Simulation summary

N₆H₂₄Sb₄S₃O₁₂F₁₂ [P3]; revPBE (remark: it relaxed far from the starting structure); volume: 14.2 A^3/atom
Sn₂RbBr₅ [I4/mcm]; LAK; volume: 34.7 A^3/atom
Mo [Im-3m]; HSE06+D3; volume: 14.9 A^3/atom [observed: volume = 15.59 Å³/atom (diffraction)]
In₂BP₃O₁₂ [P6₃/m]; MS2; volume: 12.6 A^3/atom [observed: volume = 12.42 Å³/atom (293 K, diffraction)]